DFT results

formula & symmetry & case & expt. & theory & result \\
\hline
Cl$_4$F$_2$SnTl$_2$ & C2/m & ε$_{biax}$ = -2% in the (001) plane & - & HSE06 & calculated E$_g$^dir 4.462 eV \\
Ba$_2$BiO$_6$Ta & C2/m & ε$_{biax}$ = -1.5% in the (010) plane & Ba2BiO6Ta (R-3): band gap 3.2 eV (film, 40 nm, optical absorption) & HSE06 & calculated E$_g$^dir 3.603 eV; hole conductivity effective mass (directional harmonic mean) 0.388 m_e; strain energy E$_s$ 6.173 meV/atom; half-trace of the in-plane stress tensor (compression negative) -4.009 GPa \\
Au2HfS2Se & C2/m & - & - & r²SCAN & calculated E$_g$^dir 0.523 eV \\
CdMgO$_4$Zn$_2$ & R3m & uniaxial [0001] strain of +2% & - & HSE06 & calculated E$_g$^dir 1.889 eV \\
CaMg2Hg3O6 & C2/m & - & - & DD-RSH-CAM+SOC & calculated E$_g$^dir 4.756 eV \\
LiTaO3 & Cmmm & - & LiTaO3 (R3c): smallest direct gap 4.9 eV (298 K) & N12-SX & calculated E$_g$^dir 4.636 eV; hole conductivity effective mass (directional harmonic mean) 1.976 m_e \\
NaNbO$_6$W & P$\bar{4}$2$_1$m & - & - & DD-r2SCANH & calculated E$_g$^dir 4.539 eV; median optical excitation energy 8.421 eV \\
SiC & P3m1 & +2% uniaxial strain along [1-100] & unstrained SiC (cubic, F-43m): smallest direct gap 6.0 eV (300 K) & HSE06 & calculated E$_g$^dir 3.810 eV; median optical excitation energy 8.785 eV; strain energy E$_s$ 6.230 meV/atom; σ (uniaxial, tension positive) 9.772 GPa \\
CdHgSSe & P3m1 & ε$_{biax}$ = -0.8% in the (0001) plane & - & HSE06 & calculated E$_g$^dir 0.746 eV \\
C$_{12}$H$_{16}$CdN$_2$S$_8$ & C2/m & - & - & r2SCAN+D3(BJ) & calculated E$_g$^dir 1.595 eV \\
Mg$_2$PbTe$_4$Zn & Pmm2 & using the HgMg$_2$ZnTe$_4$ cell parameters & - & DD-PBE0 & calculated E$_g$^dir 1.991 eV \\
B$_6$InSb$_7$ & R3 & - & - & HSEsol & calculated E$_g$^dir 2.172 eV; hole conductivity effective mass (directional harmonic mean) 0.198 m_e \\